{"formula": "tetragonal LuO8Si2Ta", "sg": "I-4", "xc": "RPBE", "calculated smallest valence-to-conduction band gap at the same k-point [eV]": 3.442}
{"formula": "rhombohedral KNbSe3", "sg": "R3m", "xc": "SevenNet-l3i5+D3(BJ) (machine-learned potential)", "E_form [eV atom⁻¹]": -0.8}
{"formula": "chalcopyrite magnesium silicon nitride", "case": "ε_[001] = +0.8%, uniaxial", "xc": "r2SCAN meta-GGA", "average volume per atom [Å³ per atom]": 11}
{"formula": "LaAg", "sg": "Pm-3m", "lab value": "volume 26.58 Å³/atom (diffraction)", "xc": "PET-OMAD-S (machine-learned potential)", "average volume per atom [Å³ per atom]": 27}